First-principles data

## Nb4C2PS (P-6m2, #187)
HSE06 results
computed band gap: 0.00 eV

## BaSr2ZnSi2O8 (P-3m1, #164)
CAM-B3LYP results
computed band gap: 9.53 eV

## Pd3Te2 (R32, #155)
revTPSS results
computed band gap: 0.00 eV

## CuCrO2 (copper(I) chromite) (Cmcm, #63), +3% uniaxial strain along [100], other dimensions held
B3PW91 results
computed band gap: 3.48 eV
lab value: unstrained CuCrO2 (R-3m): band gap 3.2 eV

## MgCdTeS (Pm)
HSE06 results
computed band gap: 1.90 eV

## MgCd3SeTe3 (Pmm2, #25), +2% uniaxial strain along [010], other dimensions held
r²SCAN results
computed band gap: 1.31 eV

## Mg2HfO4 (Pbam, #55)
r2SCAN-L results
computed band gap: 4.57 eV

## LiLa2CuO2S2 (P-4m2, #115), +1.6% biaxial strain in the (100) plane
r²SCAN results
computed band gap: 2.31 eV

## AgTlTe (P-6m2, #187)
HSE06 results
computed band gap: 0.15 eV

## ZrO2 (P42/nmc)
RS-DDH results
computed band gap: 6.01 eV
lab value: band gap 5.8 eV (tetragonal)

## K6Cu2IBr3 (C2), on the lattice of K6Au2IBr3
r2SCAN+D4 results
computed band gap: 2.54 eV

## triclinic CaGe2O5, +2% biaxial strain in the (100) plane
HSE06 results
computed band gap: 4.25 eV

## NbV2SiC4 (P3m1, #156)
r²SCAN results
computed band gap: 0.00 eV

## GaIn4As3P2 (R3m, #160), at 3 GPa
MS2 results
computed band gap: 0.27 eV

## Ca2LaTaO6 (R-3, #148), at 5 GPa
WC results
computed band gap: 3.80 eV

## GeSi5 (Imm2, #44)
HSE06 results
computed band gap: 1.13 eV

## β-tellurium(VI) oxide
SCAN results
computed band gap: 1.88 eV
lab value: band gap 3.25 eV (VF3-type rhombohedral (phase I, beta-TeO3), powder)

## Ca3MgO (Pm-3m)
HSE06 results
computed band gap: 0.00 eV

## LiAlS2 (lithium aluminum disulfide) (I-42d, #122)
DSH results
computed band gap: 5.54 eV

## Ga4SnSb2Se (I-42m, #121)
r2SCAN0 results
computed band gap: 1.35 eV

## CsKSe (R-3m, #166)
TPSSh results
computed band gap: 2.91 eV

## YGa4AlN6 (P3m1, #156)
HSE06 results
computed band gap: 3.04 eV

## ScPO4 (scandium(III) phosphate) (P2_1/c, #14), on the lattice of ScSbO4
HSE06 results
computed band gap: 3.85 eV
lab value: unstrained ScPO4 (I41/amd): optical gap 7.5 eV (powder, exciton peak in VUV luminescence excitation spectrum)

## Al2NP (Pmn2_1, #31), +2% biaxial strain in the (001) plane
r2SCANh results
computed band gap: 1.17 eV

## PbHgS2 (P3m1, #156)
PBEsol results
computed band gap: 0.51 eV

## RbLaAu2Br6 (R3, #146), on the lattice of RbLaIn2Br6
HSE06 results
computed band gap: 3.03 eV

## MgCdZnS3 (R3m)
evGW0@PBEsol results
computed band gap: 2.99 eV

## Hg3Zn3Se4Te2 (Cm), at 0.5 GPa
rMS-RPBEl results
remark: doubtful: the gap is so narrow that the bands may be crossed or inverted
computed band gap: 0.10 eV

## Ba2OS (R-3m, #166)
HSE06 results
computed band gap: 3.10 eV

## Mg2BN2I (C2/c, #15)
WC results
computed band gap: 3.25 eV

## L12 trinickel silicide, +2% uniaxial strain along [110]
LDA results
computed band gap: 0.00 eV
lab value: unstrained Ni3Si (Pm-3m): band gap 0 eV (metallic, no gap)

## ScTiInAl (I4/mmm), on the lattice of ZrScInAl
HSE06 results
computed band gap: 0.00 eV